DFT-PBEsol run on rock-salt LiCl in No. 225 finished: volume per atom = 16.2 Å³ per atom; vs experimental value: volume 17.00 Å³/atom (diffraction)
PET-MAD-S 1.6 (machine-learned potential) run on LiCu4PSb2 in P4/mmm finished: volume per atom = 20.6 Å³ per atom
DFT-PBE run on YTaO4 in No. 115 finished: volume per atom = 11.7 Å³ per atom; vs experimental value: YTaO4 (P2/c): volume 12.22 Å³/atom (diffraction)
PET-OMat-S (machine-learned potential) run on Ga3Al3Bi2N4 in No. 8 finished: volume per atom = 16.2 Å³ per atom
DFT-PBE run on W3Mo2 in No. 69, under biaxial strain of -1% in the (001) plane finished: volume per atom = 15.9 Å³ per atom
PET-OMAD-S (machine-learned potential) run on GeHfO3 in No. 38, at 9 GPa finished: volume per atom = 12.8 Å³ per atom
PET-OMat-S (machine-learned potential) run on CoSe in P63/mmc, -2.4% uniaxial strain along [0001] finished: volume per atom = 14.6 Å³ per atom; vs experimental value: unstrained CoSe (P63/mmc): volume 15.12 Å³/atom (diffraction)
DFT-PBE run on YSc3Al4N8 in R-3m finished: volume per atom = 10.4 Å³ per atom
DFT-PBEsol run on Pb3ZrTi2O9 in Pmm2 finished: volume per atom = 13.3 Å³ per atom
DFT-PBE run on C54 TiSi2, under biaxial strain of +2.25% in the (001) plane finished: volume per atom = 14.7 Å³ per atom; vs experimental value: unstrained TiSi2 (Fddd): volume 14.14 Å³/atom (diffraction)
Stillinger-Weber (force field) run on Cd2SeTe in No. 160 finished: volume per atom = 30.7 Å³ per atom
GFN1-xTB (tight binding) run on TiWS2Se2 in No. 187 finished: volume per atom = 17.7 Å³ per atom
MACE-MPA-0 (machine-learned potential) run on Ni2InSb in No. 71 finished: volume per atom = 16.5 Å³ per atom
Stillinger-Weber (force field) run on CdZnS2 in No. 156, under biaxial strain of -1% in the (11-20) plane finished: volume per atom = 21.9 Å³ per atom
DFT-PBE run on PtRuGeSi in No. 26 finished: volume per atom = 15.1 Å³ per atom
DFT-PBEsol run on PbSrZrSnO6 in No. 123, at 2.5 GPa finished: volume per atom = 13.6 Å³ per atom
PBE+D3 run on Ga5AlP6 in No. 8 finished: volume per atom = 20.9 Å³ per atom
DFT-PBEsol run on GeSi2O6 in C222, +1% biaxial strain in the (100) plane finished: volume per atom = 14.8 Å³ per atom
PET-OMat-S+D3(BJ) (machine-learned potential) run on Ca2TiGeN4 in No. 82 finished: volume per atom = 13.7 Å³ per atom
CHGNet 0.3.0 (machine-learned potential) run on GaAl3As4 in Amm2, -1.5% uniaxial strain along [100] finished: volume per atom = 23.5 Å³ per atom
DFT-PBEsol run on PtCu2 in P-3m1 finished: volume per atom = 12.8 Å³ per atom
DFT-PBE run on In2SbAs in No. 115, ordered P-4m2 structure with 33% unlike-atom pairs finished: volume per atom = 33.0 Å³ per atom
DFT-PBEsol run on rutile SnO2 in P42/mnm finished: volume per atom = 12.2 Å³ per atom; vs experimental value: volume 11.91 Å³/atom (diffraction)
DFT-PBEsol run on Sr5Bi3 in No. 193, [1-100] axis strained uniaxially by +2.25% finished: volume per atom = 37.7 Å³ per atom
BLYP run on InTe-I finished: volume per atom = 38.9 Å³ per atom; vs experimental value: InTe (Fm-3m): volume 29.22 Å³/atom (diffraction)
DFT-PBEsol run on Ga2Al2P3As in No. 6, [100] axis strained uniaxially by +2.4% finished: volume per atom = 21.1 Å³ per atom
DFT-PBE run on CdZnC2S6 in No. 148 finished: volume per atom = 19.2 Å³ per atom
DFT-PBE run on Hf4WC5 in R-3m finished: volume per atom = 11.9 Å³ per atom
PET-OMAD-S (machine-learned potential) run on Hf2SnSiO8 in No. 119, under biaxial strain of -3% in the (110) plane finished: volume per atom = 11.6 Å³ per atom
r2SCAN+SOC run on Hg6SeS2Te3 in P31m finished: volume per atom = 30.9 Å³ per atom
PBE+D4 run on chalcopyrite CuInSe2 in I-42d, +2.4% uniaxial strain along [110] finished: volume per atom = 24.7 Å³ per atom; vs experimental value: unstrained CuInSe2 (I-42d): volume 24.26 Å³/atom (diffraction)
PET-OMat-S (machine-learned potential) run on Th2Zn in I4/mcm finished: volume per atom = 27.2 Å³ per atom; vs experimental value: volume 27.33 Å³/atom (diffraction)